Computed values

Calculations on LiBC (P63/mmc) with r²SCAN yield a r2SCAN electron-phonon coupling constant λ at a doping of 0.05 holes per atom of 0.725, a logarithmic average phonon frequency ω_log at 0.05 holes per atom in r2SCAN of 68.9 meV, a r2SCAN-based critical temperature for superconductivity in anisotropic theory under p-type doping of 0.05 holes per atom of 76.2 K and a r2SCAN superconducting transition temperature at a doping of 0.05 holes per atom of 29.3 K.
With HSE, we obtain for orthorhombic VY3O6 (Ibca) a calculated band gap of 2.92 eV.
Calculations on tetragonal In2GeS (I-42d) with r2SCAN, of the electrons alone, at long wavelengths yield a birefringence Δn of 0.241 and an index of refraction of 3.454.
Calculations on tetragonal In2HgCu2 (P4/mbm) with r²SCAN yield an E_f of 0.09 eV/atom.
With Boltzmann equation in r2SCAN, we obtain for trigonal BaGeTeO6 (P312) a fraction of the phonon thermal conductivity carried by interband tunneling at 300 K (r2SCAN BTE) of 2.19 %, a r2SCAN Boltzmann-transport lattice thermal conductivity anisotropy (highest/lowest direction) at 300 K of 2.21, a r2SCAN BTE phonon thermal conductivity κph in the direction of poorest heat conduction at 300 K of 4.52 W/m-K, an average phonon linewidth-to-frequency ratio at 300 K from the Boltzmann transport equation with r2SCAN of 1.11 % and a lattice thermal conductivity (κxx + κyy + κzz)/3 at 300 K in r2SCAN of 8.18 W/m-K.
When LiBa2OsO6 (Fm-3m) is measured, the volume is 13.31 Å³/atom (diffraction). With r²SCAN, we obtain for LiBa2OsO6 (Fm-3m) a mean atomic volume of 13.3 Å³/atom.
With r2SCAN+rVV10, we obtain for ZnSc2O4 (Fd-3m) a calculated band gap of 3.65 eV.
With Eliashberg theory (on r2SCAN's linear response, with PBEsol's spin-orbit correction), we obtain for Ta8Os (I4/mmm) a r2SCAN electronic specific heat coefficient γ, including any spin-orbit correction of 32.02 mJ/(mol K²), an anisotropic Eliashberg Tc (r2SCAN, with any spin-orbit correction) of 2.8 K, an electron-phonon interaction constant λ of 0.62, a Tc (isotropic Migdal–Eliashberg) of 2.6 K, a superconducting gap variation across the Fermi surface (r2SCAN, SOC-corrected where applicable) of 38 % and a London magnetic penetration depth of the defect-free crystal (r2SCAN plus any SOC correction) of 45 nm.
Calculations on cubic MnMg3Se4 (P-43m) with r2SCAN+rVV10, with HSE06's ε∞ yield a static dielectric constant ε0 of 6.9.
Calculations on monoclinic Ba2RbP5O15 (Pc) with r2SCAN+rVV10 yield a compression modulus of 47 GPa.
Calculations on Y2Hf2N3 (C2/m) with r²SCAN yield a G-modulus of 113 GPa and an elastic modulus (E) of 277 GPa.
With r2SCAN, harmonic, we obtain for cubic Sn2Ho2O7 (Fd-3m) (element: Ho) a frequency of the lowest-lying optic mode at the Brillouin-zone centre (r²SCAN, imaginary taken as negative) of 60 cm⁻¹, an ω_max(Γ) (r2SCAN, no LO-TO splitting) of 754 cm⁻¹, a minimum r2SCAN phonon frequency at cell-doubling zone-boundary points (negative if imaginary) of 61 cm⁻¹, a phonon ω_min (r2SCAN, negative if imaginary, else 0) of 0 cm⁻¹, a maximum phonon frequency (r2SCAN) of 774 cm⁻¹ and a centre of gravity of the r²SCAN vibrational density of states of 344 cm⁻¹.
With G0W0@r2SCAN, we obtain for Zr4TcZn3 (Im-3m) a G0W0 electron lifetime at 2 eV of 7.0 fs, an electron IMFP at 2 eV (G0W0) of 2.3 nm, an electron IMFP at 5 eV (G0W0) of 0.5 nm, a quasihole lifetime at 2 eV from one-shot GW of 4.6 fs and a hot-hole inelastic mean free path λh at 2 eV from one-shot GW of 1.3 nm.
With r²SCAN, we obtain for HoPtSn (P-62m) (remark: 4f moments left out) a net magnetization of 0.00 μ_B/atom.
With r2SCAN, at 300 K with vibrations, we obtain for tetragonal Cu2ThSi2 (I4/mmm) a phonon-corrected volume V at 300 K from the r2SCAN meta-GGA of 16.72 Å³/atom.
With r²SCAN, we obtain for the (111) surface of Sc4MgIn3 (Pmma) (remark: perhaps lowered by a distortion) a surface formation energy of 1.24 J m-2.